First-principles data

monoclinic Co$_4$Mn$_2$NiO$_8$Pd (C2/m) by MACE-MPA-0 (machine-learned potential) → modulus of rigidity (Hill average) 39.47 GPa, aggregate Young's modulus Y (VRH) 108.5 GPa
trigonal Hg$_2$STe (P3m1), same cell size and shape as Cd$_2$STe by PET-MAD-S 1.6+D3(BJ) (machine-learned potential) → modulus of rigidity (Hill average) 12.91 GPa, aggregate Young's modulus Y (VRH) 35.80 GPa, elastic stiffness coefficient c$_{11}$ 69.36 GPa, elastic stiffness coefficient c$_{12}$ 45.12 GPa, elastic stiffness coefficient c$_{13}$ 39.51 GPa, elastic stiffness coefficient c$_{33}$ 86.99 GPa
Ge2ScInS5 (P3m1) by r2SCAN+rVV10 → modulus of rigidity (Hill average) 13.74 GPa, aggregate Young's modulus Y (VRH) 36.13 GPa, elastic stiffness coefficient c$_{11}$ 91.13 GPa, elastic stiffness coefficient c$_{12}$ 44.41 GPa, elastic stiffness coefficient c$_{13}$ 18.93 GPa, elastic stiffness coefficient c$_{33}$ 24.29 GPa
ZrFe6Si6 (P6/mmm) by PET-OMat-S (machine-learned potential) (remark: not the ground state) → modulus of rigidity (Hill average) 91.34 GPa, aggregate Young's modulus Y (VRH) 234.8 GPa, elastic stiffness coefficient c$_{11}$ 282.5 GPa, elastic stiffness coefficient c$_{12}$ 152.8 GPa, elastic stiffness coefficient c$_{13}$ 97.33 GPa, elastic stiffness coefficient c$_{33}$ 386.3 GPa
cubic PbSb (lead antimonide) (Fm$\bar{3}$m), same cell size and shape as PbBi by DFT (PBE) → modulus of rigidity (Hill average) 14.63 GPa, aggregate Young's modulus Y (VRH) 37.64 GPa, elastic stiffness coefficient c$_{11}$ 68.22 GPa, elastic stiffness coefficient c$_{12}$ 9.86 GPa, elastic stiffness coefficient c$_{44}$ 8.86 GPa, VRH Poisson's ratio 0.286
LuPb2TaO6 (R3) by MACE-MPA-0 (machine-learned potential) → modulus of rigidity (Hill average) 36.01 GPa, aggregate Young's modulus Y (VRH) 97.45 GPa, elastic stiffness coefficient c$_{11}$ 186.6 GPa, elastic stiffness coefficient c$_{12}$ 115.5 GPa, elastic stiffness coefficient c$_{13}$ 79.33 GPa, elastic stiffness coefficient c$_{33}$ 120.5 GPa
orthorhombic AsBIn$_2$P$_2$ (Imm2) by PET-OMAD-S (machine-learned potential) → modulus of rigidity (Hill average) 42.03 GPa, aggregate Young's modulus Y (VRH) 106.8 GPa, VRH Poisson's ratio 0.271, Vickers hardness H$_V$ from an empirical formula 6.346 GPa, v$_L$ (polycrystal) 5.159 km/s, aggregate shear-wave velocity V$_S$ 2.890 km/s
trigonal CdZnTe$_2$ (cadmium zinc telluride) (P3m1) by bond-order (force field) → modulus of rigidity (Hill average) 19.15 GPa, aggregate Young's modulus Y (VRH) 50.34 GPa, elastic stiffness coefficient c$_{11}$ 67.74 GPa, elastic stiffness coefficient c$_{12}$ 37.96 GPa, elastic stiffness coefficient c$_{13}$ 28.53 GPa, elastic stiffness coefficient c$_{33}$ 82.01 GPa
cubic BaSrGe$_6$ (barium strontium germanide) (Fm$\bar{3}$m) by PET-MAD-S 1.6 (machine-learned potential) → modulus of rigidity (Hill average) 29.84 GPa, aggregate Young's modulus Y (VRH) 74.72 GPa, elastic stiffness coefficient c$_{11}$ 82.72 GPa, elastic stiffness coefficient c$_{12}$ 33.99 GPa, elastic stiffness coefficient c$_{44}$ 34.17 GPa, VRH Poisson's ratio 0.252
rhombohedral As$_4$Ga$_5$P$_2$Sb (R3) by MACE-MPA-0 (machine-learned potential) → modulus of rigidity (Hill average) 21.12 GPa, aggregate Young's modulus Y (VRH) 56.20 GPa, elastic stiffness coefficient c$_{11}$ 82.36 GPa, elastic stiffness coefficient c$_{12}$ 42.43 GPa, elastic stiffness coefficient c$_{13}$ 37.70 GPa, elastic stiffness coefficient c$_{33}$ 96.78 GPa
B2 AlNi (Pm-3m) by CHGNet 0.3.0 (machine-learned potential) → modulus of rigidity (Hill average) 22.55 GPa, aggregate Young's modulus Y (VRH) 64.59 GPa, elastic stiffness coefficient c$_{11}$ 167.8 GPa, elastic stiffness coefficient c$_{12}$ 154.9 GPa, elastic stiffness coefficient c$_{44}$ 48.49 GPa, VRH Poisson's ratio 0.432 [experiment: shear modulus = 71.5 GPa (polycrystal, 295 K), Young's modulus = 184 GPa (293 K), C11 = 199 GPa, C12 = 143 GPa (B2, single crystal, 298 K), C44 = 116.8 GPa (single crystal), Poisson's ratio = 0.313 (polycrystal, 295 K)]
tetragonal intermetallic MnFeNi$_6$ (P4/mmm) by SevenNet-0 (machine-learned potential) → modulus of rigidity (Hill average) 57.71 GPa, aggregate Young's modulus Y (VRH) 155.7 GPa, elastic stiffness coefficient c$_{11}$ 222.7 GPa, elastic stiffness coefficient c$_{12}$ 145.0 GPa, elastic stiffness coefficient c$_{13}$ 146.6 GPa, elastic stiffness coefficient c$_{33}$ 221.0 GPa
rhombohedral CuAlTi$_2$O$_6$ (copper aluminum titanium oxide) (R3) by DFT (PBEsol) → modulus of rigidity (Hill average) 81.18 GPa, aggregate Young's modulus Y (VRH) 215.6 GPa, elastic stiffness coefficient c$_{11}$ 353.1 GPa, elastic stiffness coefficient c$_{12}$ 189.6 GPa, elastic stiffness coefficient c$_{13}$ 126.8 GPa
orthorhombic GeHfO$_4$ (Cmmm) by SevenNet-l3i5 (machine-learned potential) → modulus of rigidity (Hill average) 107.5 GPa, aggregate Young's modulus Y (VRH) 275.6 GPa, VRH Poisson's ratio 0.282, v$_L$ (polycrystal) 6.748 km/s, aggregate shear-wave velocity V$_S$ 3.720 km/s, elastic Debye temperature θ$_D$ 551.3 K
rhombohedral Al$_5$As$_4$P (R3m) by GFN1-xTB (tight binding) → modulus of rigidity (Hill average) 29.46 GPa, aggregate Young's modulus Y (VRH) 77.18 GPa, elastic stiffness coefficient c$_{11}$ 114.7 GPa, elastic stiffness coefficient c$_{12}$ 48.31 GPa, elastic stiffness coefficient c$_{13}$ 40.20 GPa, elastic stiffness coefficient c$_{33}$ 122.5 GPa
GaAlSb2 (P3m1) by DFT (PBEsol) → modulus of rigidity (Hill average) 29.06 GPa, aggregate Young's modulus Y (VRH) 73.66 GPa, elastic stiffness coefficient c$_{11}$ 96.07 GPa, elastic stiffness coefficient c$_{12}$ 35.12 GPa, elastic stiffness coefficient c$_{13}$ 25.14 GPa
CrV4TaO12 (Cmmm) by PET-OMat-S (machine-learned potential) → modulus of rigidity (Hill average) 103.3 GPa, aggregate Young's modulus Y (VRH) 267.3 GPa, VRH Poisson's ratio 0.294, v$_L$ (polycrystal) 8.068 km/s, aggregate shear-wave velocity V$_S$ 4.356 km/s, elastic Debye temperature θ$_D$ 657.8 K
tetragonal Cs$_2$AuInCl$_6$ (cesium gold indium chloride) (P4/mmm) by PET-OMAD-S (machine-learned potential) → modulus of rigidity (Hill average) 12.39 GPa, aggregate Young's modulus Y (VRH) 32.56 GPa, elastic stiffness coefficient c$_{11}$ 67.51 GPa, elastic stiffness coefficient c$_{12}$ 20.14 GPa, elastic stiffness coefficient c$_{13}$ 17.18 GPa, elastic stiffness coefficient c$_{33}$ 33.73 GPa
tetragonal CsNbO$_3$ (cesium niobium oxide) (P4mm) by MACE-MPA-0 (machine-learned potential) → modulus of rigidity (Hill average) 19.66 GPa, aggregate Young's modulus Y (VRH) 52.90 GPa, relative energy vs. the Amm2 polymorph -48.59 meV/atom, VRH Poisson's ratio 0.346
rhombohedral KNbO$_3$ (R3m) by SevenNet-0+D3(BJ) (machine-learned potential) → modulus of rigidity (Hill average) 29.88 GPa, aggregate Young's modulus Y (VRH) 82.93 GPa, VRH Poisson's ratio 0.388, v$_L$ (polycrystal) 6.032 km/s, aggregate shear-wave velocity V$_S$ 2.583 km/s, elastic Debye temperature θ$_D$ 366.3 K
hexagonal intermetallic NiAg (P6$_3$/mmc) by MACE-MPA-0 (machine-learned potential) → modulus of rigidity (Hill average) 45.35 GPa, aggregate Young's modulus Y (VRH) 120.8 GPa, elastic stiffness coefficient c$_{11}$ 201.0 GPa, elastic stiffness coefficient c$_{12}$ 108.5 GPa, elastic stiffness coefficient c$_{13}$ 66.52 GPa, elastic stiffness coefficient c$_{33}$ 194.6 GPa
rhombohedral InAlSn$_2$O$_6$ (indium aluminum tin oxide) (R3) by MACE-MPA-0 (machine-learned potential) → modulus of rigidity (Hill average) 47.13 GPa, aggregate Young's modulus Y (VRH) 127.0 GPa, elastic stiffness coefficient c$_{11}$ 221.7 GPa, elastic stiffness coefficient c$_{12}$ 127.0 GPa, elastic stiffness coefficient c$_{13}$ 96.92 GPa, elastic stiffness coefficient c$_{33}$ 181.9 GPa
Ba3ZrSn2O9 (Cmmm) by rigid-ion Morse (force field) → modulus of rigidity (Hill average) 95.99 GPa, aggregate Young's modulus Y (VRH) 240.5 GPa
TaB2 (P63/mmc) by MACE-MPA-0 (machine-learned potential) → modulus of rigidity (Hill average) 236.4 GPa, aggregate Young's modulus Y (VRH) 575.0 GPa, elastic stiffness coefficient c$_{11}$ 607.0 GPa, elastic stiffness coefficient c$_{12}$ 149.4 GPa, elastic stiffness coefficient c$_{13}$ 200.1 GPa, elastic stiffness coefficient c$_{33}$ 753.1 GPa [experiment: TaB2 (P6/mmm): shear modulus = 228 GPa (powder), Young's modulus = 551 GPa]
tetragonal CCd$_4$F$_4$ (I4/mmm) by SevenNet-l3i5 (machine-learned potential) → modulus of rigidity (Hill average) 20.70 GPa, aggregate Young's modulus Y (VRH) 57.24 GPa, elastic stiffness coefficient c$_{11}$ 114.2 GPa, elastic stiffness coefficient c$_{12}$ 53.56 GPa, elastic stiffness coefficient c$_{13}$ 64.84 GPa, elastic stiffness coefficient c$_{33}$ 148.5 GPa
orthorhombic Pb$_3$SnTe$_4$ (lead tin telluride) (Cmmm) by r2SCAN meta-GGA → modulus of rigidity (Hill average) 27.23 GPa, aggregate Young's modulus Y (VRH) 67.31 GPa, VRH Poisson's ratio 0.236, v$_L$ (polycrystal) 3.224 km/s, aggregate shear-wave velocity V$_S$ 1.896 km/s
cubic Cu$_2$O (copper oxide) (Pn$\bar{3}$m) by revPBE (remark: doubtful) → modulus of rigidity (Hill average) 8.46 GPa, aggregate Young's modulus Y (VRH) 24.44 GPa, elastic stiffness coefficient c$_{11}$ 87.08 GPa, elastic stiffness coefficient c$_{12}$ 68.10 GPa, elastic stiffness coefficient c$_{44}$ 7.83 GPa, VRH Poisson's ratio 0.445 [experiment: shear modulus = 10.35 GPa (cuprite), Young's modulus = 30.12 GPa, C11 = 126.1 GPa (cuprite, 293 K), C12 = 100.3 GPa (pulse-echo), C44 = 12.1 GPa (pulse-echo), Poisson's ratio = 0.455 (Cu2O type, Hill average from single-crystal elastic constants, ultrasonic pulse)]
monoclinic Pd$_2$HgNiO$_4$ (palladium mercury nickel oxide) (C2/m) by MACE-MPA-0 (machine-learned potential) → modulus of rigidity (Hill average) 25.35 GPa, aggregate Young's modulus Y (VRH) 68.87 GPa
rhombohedral Mg$_5$S$_3$Se$_2$ (R3m) by PET-MAD-S 1.6 (machine-learned potential) → modulus of rigidity (Hill average) 19.09 GPa, aggregate Young's modulus Y (VRH) 51.13 GPa, elastic stiffness coefficient c$_{11}$ 81.40 GPa, elastic stiffness coefficient c$_{12}$ 43.47 GPa, elastic stiffness coefficient c$_{13}$ 34.61 GPa, elastic stiffness coefficient c$_{33}$ 89.01 GPa
TiSi (Fm-3m) by MACE-MPA-0 (machine-learned potential) → modulus of rigidity (Hill average) 39.09 GPa, aggregate Young's modulus Y (VRH) 105.2 GPa, elastic stiffness coefficient c$_{11}$ 281.7 GPa, elastic stiffness coefficient c$_{12}$ 29.50 GPa, elastic stiffness coefficient c$_{44}$ 12.84 GPa, VRH Poisson's ratio 0.346 [experiment: TiSi (Pnma): Young's modulus = 255 GPa (polycrystal, nanoindentation at 50 mN)]
perovskite-type BInSc$_3$ by MACE-MPA-0 (machine-learned potential) → modulus of rigidity (Hill average) 50.93 GPa, aggregate Young's modulus Y (VRH) 122.5 GPa, elastic stiffness coefficient c$_{11}$ 151.4 GPa, elastic stiffness coefficient c$_{12}$ 27.55 GPa, elastic stiffness coefficient c$_{44}$ 44.68 GPa, VRH Poisson's ratio 0.203
rhombohedral ScAl$_3$O$_6$ (scandium aluminum oxide) (R$\bar{3}$), same cell size and shape as GaAl$_3$O$_6$ by DFT (PBEsol) → modulus of rigidity (Hill average) 121.6 GPa, aggregate Young's modulus Y (VRH) 311.4 GPa, elastic stiffness coefficient c$_{11}$ 454.5 GPa, elastic stiffness coefficient c$_{12}$ 150.7 GPa, elastic stiffness coefficient c$_{13}$ 143.9 GPa